Computed values

At the PET-OMat-S (machine-learned potential) level, the (110) surface of B2 NiAl (space group Pm-3m) (10.1 Å film) shows a surface energy per unit area of 1.57 J m-2.
At the PBE level, IrCuAl2 (space group Cmme) shows a length of lattice vector a of 5.111 angstrom, a b lattice parameter of 8.124 angstrom, a unit cell dimension c of 5.251 angstrom, a D_calc of 9.434 g/cm³, a mean nearest-neighbour distance of 2.563 angstrom and a min. internuclear distance of 2.556 angstrom. In the lab, IrCuAl2 (Cmme) shows a = 5.065 Å (X-ray powder diffraction, on the paper's own axes).